Calculations on fluorite-type CoSi2 (space group Fm-3m) with PET-OMat-S (machine-learned potential) (remark: without LO-TO splitting) yield a highest phonon wavenumber at q = 0 (without LO–TO splitting) of 342 cm^-1.
Calculations on GaInSe2 (space group R3m, No. 160) with PBE+D3(BJ) (remark: without LO-TO splitting) yield a highest phonon wavenumber at q = 0 (without LO–TO splitting) of 264 cm^-1.
With GFN1-xTB (tight binding), we obtain for zinc-blende GaN (space group F-43m) (remark: without LO-TO splitting) a highest phonon wavenumber at q = 0 (without LO–TO splitting) of 409 cm^-1. When GaN (F-43m) is measured, the highest zone-centre phonon is 552 cm⁻¹.
Calculations on PbNiCu2S4 (space group I-4, No. 82) with DFT (PBEsol) (remark: without LO-TO splitting) yield a highest phonon wavenumber at q = 0 (without LO–TO splitting) of 336 cm^-1.
With DFT (PBEsol), we obtain for SnPbGe2 (space group Pmm2) (remark: without LO-TO splitting) a highest phonon wavenumber at q = 0 (without LO–TO splitting) of 223 cm^-1.
Calculations on CuAl2 (space group P-3m1, No. 164) (biaxially strained by +4.5% in the (11-20) plane, cell otherwise fixed) with PET-OMat-S (machine-learned potential) (remark: without LO-TO splitting) yield a highest phonon wavenumber at q = 0 (without LO–TO splitting) of 266 cm^-1.
With DFT (PBEsol), we obtain for Al3AsBi2 (space group P3m1) (remark: without LO-TO splitting) a highest phonon wavenumber at q = 0 (without LO–TO splitting) of 340 cm^-1.
With MACE-MPA-0 (machine-learned potential), we obtain for Cd2SSe (space group P-4m2, No. 115) (in the unit cell of Hg2SSe) (remark: without LO-TO splitting) a highest phonon wavenumber at q = 0 (without LO–TO splitting) of 217 cm^-1.
With PBE+D3(BJ), we obtain for Sc2Cl3Br3 (space group R3, No. 146) (remark: without LO-TO splitting) a highest phonon wavenumber at q = 0 (without LO–TO splitting) of 325 cm^-1.
Calculations on Sr2PtSeO6 (space group I4/m) with MACE-MPA-0 (machine-learned potential) (remark: without LO-TO splitting) yield a highest phonon wavenumber at q = 0 (without LO–TO splitting) of 521 cm^-1.
Calculations on La2Si3N4O3 (space group P-42_1m, No. 113) with DFT (PBE) (remark: without LO-TO splitting) yield a highest phonon wavenumber at q = 0 (without LO–TO splitting) of 986 cm^-1.
Calculations on V2LiNaSe4 (space group P2/m, No. 10) with MACE-MPA-0 (machine-learned potential) (remark: without LO-TO splitting) yield a highest phonon wavenumber at q = 0 (without LO–TO splitting) of 225 cm^-1.
Calculations on rhombohedral TiBaO3 (space group R3m, No. 160) (-1.5% uniaxial deformation along [0001]) with DFT (PBE) (remark: without LO-TO splitting) yield a highest phonon wavenumber at q = 0 (without LO–TO splitting) of 523 cm^-1. When unstrained TiBaO3 (R3m) is measured, the highest zone-centre phonon is 522 cm⁻¹ (single crystal, Raman scattering).
With PET-MAD-S 1.6 (machine-learned potential), we obtain for ZnAgPt2 (space group Pmmm, No. 47) ((100) plane strained biaxially by -2%) (remark: without LO-TO splitting) a highest phonon wavenumber at q = 0 (without LO–TO splitting) of 195 cm^-1.
Calculations on rock-salt CaS with PET-OMat-S (machine-learned potential) (remark: without LO-TO splitting) yield a highest phonon wavenumber at q = 0 (without LO–TO splitting) of 217 cm^-1. In the lab, it shows a highest zone-centre phonon of 229 cm⁻¹ (single crystal, infrared reflection).
With AM05, we obtain for Hf2Ag (space group I4/mmm) (+3% biaxial strain in the (001) plane, other dimensions held) (remark: without LO-TO splitting) a highest phonon wavenumber at q = 0 (without LO–TO splitting) of 153 cm^-1.
With SevenNet-0 (machine-learned potential), we obtain for SbSe2F (space group P4_2/mmc, No. 131) (remark: without LO-TO splitting) a highest phonon wavenumber at q = 0 (without LO–TO splitting) of 165 cm^-1.
With DFT (PBEsol), we obtain for ScAlN2 (space group P4/mmm) (+2% uniaxial strain along [100], other dimensions held) (remark: without LO-TO splitting) a highest phonon wavenumber at q = 0 (without LO–TO splitting) of 626 cm^-1.
Calculations on zinc-blende InP (space group F-43m) with DFT (PBEsol) (remark: without LO-TO splitting) yield a highest phonon wavenumber at q = 0 (without LO–TO splitting) of 296 cm^-1. In the lab, it shows a highest zone-centre phonon of 305 cm⁻¹ (zinc blende, single crystal, 300 K, Raman scattering).
With MACE-MPA-0 (machine-learned potential), we obtain for Ga5SbP2As4 (space group R3, No. 146) (remark: without LO-TO splitting) a highest phonon wavenumber at q = 0 (without LO–TO splitting) of 320 cm^-1.
Calculations on AlInSb2 (space group P3m1, No. 156) with DFT (PBEsol) (remark: without LO-TO splitting) yield a highest phonon wavenumber at q = 0 (without LO–TO splitting) of 305 cm^-1.
Calculations on SiGe (space group Imm2) (+2% biaxial strain in the (001) plane, other dimensions held) with DFT (PBE) (remark: without LO-TO splitting) yield a highest phonon wavenumber at q = 0 (without LO–TO splitting) of 442 cm^-1. In experiments on Si0.5Ge0.5 (diamond-type random alloy, Fd-3m), the highest zone-centre phonon is 490 cm⁻¹ (film, 300 K, Raman scattering).
With DFT (PBEsol), we obtain for Zn5S2Se2Te (space group I-4m2, No. 119) (under uniaxial strain of +3% in the [001] direction, other dimensions fixed) (remark: without LO-TO splitting) a highest phonon wavenumber at q = 0 (without LO–TO splitting) of 294 cm^-1.
Calculations on a nanosheet of Zr3Hf2S10 (biaxial strain ε_∥ = +1.2%) with PET-MAD-S 1.6 (machine-learned potential) (remark: without LO-TO splitting) yield a highest phonon wavenumber at q = 0 (without LO–TO splitting) of 343 cm^-1.
With DFT (PBEsol), we obtain for LaTeF (space group P4/nmm) (remark: without LO-TO splitting) a highest phonon wavenumber at q = 0 (without LO–TO splitting) of 262 cm^-1.
With rigid-ion Morse (force field), we obtain for B3 ZnO (under uniaxial strain of +1.6% in the [111] direction, other dimensions fixed) (remark: without LO-TO splitting) a highest phonon wavenumber at q = 0 (without LO–TO splitting) of 453 cm^-1. In experiments on ZnO (P63mc), the highest zone-centre phonon is 552 cm⁻¹ (the silent B1 mode, at 10 K, by inelastic neutron scattering, on a single crystal).
Calculations on Ag2CaSiO4 (space group I-42m) with SevenNet-0 (machine-learned potential) (remark: without LO-TO splitting) yield a highest phonon wavenumber at q = 0 (without LO–TO splitting) of 808 cm^-1.
Calculations on a nanosheet of MoSe2 (biaxial strain ε_∥ = -0.5%) with revPBE (remark: without LO-TO splitting) yield a highest phonon wavenumber at q = 0 (without LO–TO splitting) of 333 cm^-1.
Calculations on CdHgSeTe (space group P4/mmm, No. 123) with PET-OMat-S (machine-learned potential) (remark: without LO-TO splitting) yield a highest phonon wavenumber at q = 0 (without LO–TO splitting) of 124 cm^-1.
Calculations on rock-salt VC (external pressure of 20 GPa) with DFT-LDA (remark: without LO-TO splitting) yield a highest phonon wavenumber at q = 0 (without LO–TO splitting) of 635 cm^-1.
Calculations on WTi (space group Cmmm, No. 65) with PET-OMat-S (machine-learned potential) (remark: without LO-TO splitting) yield a highest phonon wavenumber at q = 0 (without LO–TO splitting) of 211 cm^-1.
Calculations on NiCo2Rh (space group Pmm2, No. 25) with PET-OMat-S (machine-learned potential) (remark: without LO-TO splitting) yield a highest phonon wavenumber at q = 0 (without LO–TO splitting) of 273 cm^-1.